Computed values

## TaNb₂MoS₈ (Pmm2), at a pressure of 0.5 GPa
HSE06+D3(BJ) results
computed Eg: 0.00 eV

## AgAlO2 (P63/mmc), +2.4% biaxial strain in the (11-20) plane
HSE06+BSE results
reflectance R at λ = 589 nm: 18.10 %
n at 589 nm: 2.481

## VNbFe₄ (F4̄3m)
DFT-r2SCAN results
remark: doubtful: the cells may be in different spin or electronic states, so their differences needn't come from the stated change
D(E) averaged from about 0.2 eV below to about 0.2 eV above EF: 0.674 states/eV per atom
spin polarization ratio near the Fermi energy: 35.25 %
modulus of rigidity (Hill average): 100.8 GPa
Young's modulus (Voigt–Reuss–Hill average): 252.0 GPa
c11: 283.7 GPa
c12: 109.8 GPa

## Ca₂FeMoO₆ (P4/mmm), in the unit cell of Sr₂FeMoO₆
DFT-PBEsol results
net magnetization: 0.33 μB per atom
experiment: unstrained Ca2FeMoO6 (B-site ordered monoclinic double perovskite, P21/c): saturation moment per atom = 0.36 μB (ceramic, 5 K, SQUID magnetometry)

## BaSr₄Mg (Amm2)
DFT-HSE06 results
volume per atom: 52.1 Å^3/atom

## Ba2GeO4 (I4/mmm)
vdW-DF-C09 results
volume per atom: 14.9 Å^3/atom

## hexagonal tungstic oxide (P6/mmm), applied [11̄00]–[0001] shear of +1.12%
DFT-HSE06 results
remark: doubtful
directionally averaged hole effective mass (harmonic mean): 1.740 m_e

## Co4PtPd2Ni3 (P4mm), at 15 GPa
EAM (force field) results
volume per atom: 11.4 Å^3/atom

## K5H4Cl (R-3m)
vdW-DF3-opt2 results
remark: doubtful
average electron effective mass: 0.52 m_e

## Sr₂AuAl (R3m)
DFT-r2SCAN results
ρ_calc: 4.603 g/cm^3
nearest-neighbor distance averaged over all atoms: 2.979 Å
lattice parameter a: 4.539 Å
lattice constant c: 24.22 Å
average distance from the Au site to its 3 nearest neighbors: 2.620 Å

## Ca₂Ni₂O₅ (P4/mmm)
DFT-HSE06 results
formation energy: -1.76 eV atom⁻¹

## MnCo₅Sb (P4/mmm)
PBEsol+SOC results
D(E) averaged from about 0.2 eV below to about 0.2 eV above EF: 1.236 states/eV per atom
maximum local spin moment: 1.409 Bohr magnetons
largest magnitude of the atomic orbital moment μL: 0.020 Bohr magnetons

## orthorhombic YbFeO3 (Pnma)
DFT-HSE06 results
remark: doubtful: it includes the strain energy of another functional's geometry
formation energy: -2.43 eV atom⁻¹

## ordered Cs₀.₇₅Rb₀.₂₅Cl (Im3̄m)
HSE06@PBE results
computed Eg: 6.43 eV

## Ni₄CoAl₅ (P4/mmm)
DFT-HSE06 results
volume per atom: 11.6 Å^3/atom

## K₂CaHfSe₄ (P2/m)
DFT-HSE06 results
volume per atom: 27.9 Å^3/atom

## RbZnInCl₆ (P312)
optPBE-vdW results
computed Eg: 3.46 eV

## Fe2NiPt (P4/mmm)
SevenNet-0 (machine-learned potential) results
modulus of rigidity (Hill average): 32.05 GPa
Young's modulus (Voigt–Reuss–Hill average): 86.09 GPa
c11: 108.6 GPa
c12: 102.4 GPa
c13: 59.68 GPa
c33: 162.2 GPa

## CsYbO2 (R-3m)
MACE-MPA-0 (machine-learned potential) results
remark: doubtful: it relaxed to a cell whose proportions differ from the given one's by over 8%
bulk modulus K: 54 GPa

## Zn₆STeSe₄ (C2/m)
PET-MAD-S 1.6 (machine-learned potential) results
remark: without LO-TO splitting
maximum zone-center phonon frequency (no LO-TO splitting): 225 cm^-1

## Co₄NiCu₅ (P3m1)
DFT-HSE06 results
computed Eg: 0.00 eV

## Au₅Ni₄ (C2/m), nonmagnetic calculation
DFT-PBEsol results
lattice parameter a: 8.736 Å
cell parameter along the b axis: 3.695 Å
lattice constant c: 8.284 Å
ρ_calc: 15.95 g/cm^3
nearest-neighbor distance averaged over all atoms: 2.641 Å

## In₄AlN₄Sb (Imm2)
DFT-PBEsol results
ρ_calc: 6.347 g/cm^3
nearest-neighbor distance averaged over all atoms: 2.172 Å
lattice parameter a: 3.368 Å
cell parameter along the b axis: 3.370 Å
lattice constant c: 30.61 Å
average distance from the N site to its 4 nearest neighbors: 2.096 Å

## Fr₂AsOF₅ (I4mm), at a pressure of 1.5 GPa
DFT-HSE06 results
lattice parameter a: 6.289 Å
lattice constant c: 9.520 Å
ρ_calc: 5.574 g/cm^3
nearest-neighbor distance averaged over all atoms: 2.077 Å
longest As bond length in the first coordination shell: 1.802 Å
ΔV/V0: -7.766 %